LDA run on AlNi4Ca2Si3 in C222, #21, lead substituting for silicon (Pb_Si) (4-fold site), on 1 of 9 sublattice sites (remark: doubtful: it includes the strain energy of another functional's geometry) finished: substitution energy E_sub = 1.88 eV
HSE06 run on NaHCN2 in Pbcm, #57, neutral interstitial oxygen atom (O_i), 40-atom supercell, referenced to the pure elements finished: defect formation energy = 0.05 eV
PBEsol+DMFT run on TaTiSb in I4/mmm, #139 finished: largest long-lived d-shell local moment in the paramagnetic state = 0.244 μB, maximum instantaneous local moment of a d shell = 1.691 μB, mass enhancement factor = 1.229
HSE06 run on TiWRu3Co3 in P-4m2, Hf substituting for Ti, 1 in 4 finished: substitution energy E_sub = 0.16 eV
HSE06 run on AlCuCr (1 0 0) surface in P4/nmm, #129, film 8.8 angstroms in thickness finished: calculated band gap = 0.00 eV
HISS run on BiSnAg (1 0 0) surface in I4mm, #107, film 8.4 angstroms in thickness finished: work function φ = 4.25 eV
SevenNet-0 (machine-learned potential) run on Cu4O3 in I41/amd, #141, carbon substituting for oxygen (C_O) (site 1 of 2), on 1 of 12 sublattice sites finished: substitution energy E_sub = 3.67 eV
HSE06 run on HfBa2S4 in P21/m, #11, neutral antisite hafnium on the barium sublattice (Hf_Ba) (6-fold site), 28-atom supercell, referenced to the pure elements finished: defect formation energy = 4.24 eV
PET-OMat-S (machine-learned potential) run on Ti2Sn2SSe7 in P3m1, neutral Se interstitial, 36-atom cell, from the pure elements (remark: doubtful: it includes the strain energy of another functional's geometry) finished: defect formation energy = 1.40 eV
HSE06 run on copper metagermanate (CuGeO3) in P21/c, #14, (0 1 0) surface, film 13.5 angstroms in thickness (remark: doubtful: two programs disagree under PBEsol) finished: calculated band gap = 3.04 eV; vs experiment: bulk CuGeO3 (orthorhombic chain germanate, Pmma): band gap = 3.5 eV (optical absorption)
PET-OMAD-S (machine-learned potential) run on Y4PtSe2S in P2/m, neutral S vacancy, 32-atom cell, from the pure elements finished: defect formation energy = 4.46 eV
PET-MAD-S 1.6 (machine-learned potential) run on PdPtMg4Ge2 (11-20) surface in P-6m2, #187, film 4.4 angstroms in thickness finished: E_surf = 1.00 J m⁻²
PBEsol run on Sc5SbP3Se in Cm, #8 finished: heat of formation = -1.46 eV atom⁻¹
r2SCAN+rVV10 run on Ba4AsBr5 in Immm finished: hole effective mass (harmonic mean over directions) = 2.622 m_0
SCAN+rVV10 run on Ga2Co3Fe in P4/mmm, #123 finished: net magnetic moment μ = 0.97 μB/atom
PBEsol run on YLa2Mg5 (1 1 0) surface in I4/mmm, #139, film 7.7 angstroms in thickness finished: work function φ = 3.39 eV
r2SCAN+D3(BJ) run on Cu6MgO8 in Fm-3m, #225, neutral oxygen self-interstitial (O_i), 30-atom supercell, referenced to the pure elements finished: defect formation energy = 0.76 eV
PBEsol run on PdWSi in Pnma, #62 finished: calculated band gap = 0.00 eV
HSE06 run on Sn6CuAu3Pd2 (10-10) surface in P-3m1, #164, film 10.9 angstroms in thickness finished: electronic DOS in a window of about ±0.2 eV centered on the Fermi energy = 0.412 states/eV per atom
r2SCAN+rVV10 run on Pd2Si in P-62m finished: cell volume per atom = 14.0 A^3/atom; vs experiment: volume = 13.94 Å³/atom (diffraction)
LDA run on Sn6V6Y in P6/mmm, #191 finished: electronic DOS in a window of about ±0.4 eV centered on the Fermi energy = 0.681 states/eV per atom
MACE-MPA-0 (machine-learned potential) run on CuIrBa2S6 in I4/m, #87 finished: cell volume per atom = 23.2 A^3/atom
PBEsol run on CaAg2Ga in Pnma, (100) surface, 11.6 Å film (remark: doubtful) finished: electronic DOS in a window of about ±0.2 eV centered on the Fermi energy = 0.397 states/eV per atom
r2SCAN+D4 run on AuCa2N (1 1 0) surface in Cmcm, #63, film 10.3 angstroms in thickness finished: valence band maximum below the vacuum level = 2.52 eV